First-principles data

Calculations on TiCoPtAl (I-4m2) with HSE06 yield a volume of 13.5 Å³ per atom.
Calculations on Mg2Ta2Sc (I4/mmm) with r2SCAN yield a volume of 20.1 Å³ per atom.
With PBEsol, we obtain for Ag7Al (Pmmm) a volume of 16.5 Å³ per atom.
Calculations on Al2SeSCl2 (Pm) (-1.2% uniaxial strain along [010]) with PET-OMAD-S+D3(BJ) (machine-learned potential) yield a volume of 23.1 Å³ per atom.
Calculations on Sn3HfSSe7 (Cm) with rVV10 yield a volume of 26.6 Å³ per atom.
Calculations on TaMo8 (I4/mmm) with r2SCAN yield a volume of 15.9 Å³ per atom.
With rVV10, we obtain for C26H12Br4GaS14 (P21/m) (-1.6% biaxial strain in the (001) plane) a volume of 15.4 Å³ per atom. When unstrained C26H12Br4GaS14 (P21/m) is measured, the volume is 16.26 Å³/atom (298 K, diffraction).
Calculations on MgLi2SnSe4 (I-4) with r2SCAN yield a volume of 25.8 Å³ per atom.
Calculations on BeZnSe2 (Cm) (-0.8% uniaxial strain along [010]) with PBEsol yield a volume of 19.4 Å³ per atom.
With r²SCAN+rVV10, we obtain for C2H5N3O3 (Cc) (at 3 GPa) a volume of 7.2 Å³ per atom. Measurements on C2H5N3O3 (Cc) at ambient pressure find a volume of 8.42 Å³/atom (77 K, diffraction).
With PET-OMat-S (machine-learned potential), we obtain for HfZr6In (Cmmm) (Cmmm order) a volume of 22.9 Å³ per atom.
Calculations on Ba2Li6In (P-3m1) with r²SCAN+D4+SOC yield a volume of 29.1 Å³ per atom.
With r2SCAN, we obtain for MoMnFeAl (F-43m) a volume of 12.4 Å³ per atom.
Calculations on YbPt5 (Cm) (+1% biaxial strain in the (001) plane) with SevenNet-l3i5 (machine-learned potential) yield a volume of 17.8 Å³ per atom.
Calculations on ordered Cd0.75Zn0.25S0.75Te0.25 (P3m1) (at 1 GPa) with HSE06 yield a volume of 25.8 Å³ per atom.
Calculations on In6S7 (P21/m) (-0.8% uniaxial strain along [010]) with PET-MAD-S 1.6 (machine-learned potential) yield a volume of 23.3 Å³ per atom. Experiment gives unstrained In6S7 (P21/m) a volume of 22.86 Å³/atom (diffraction).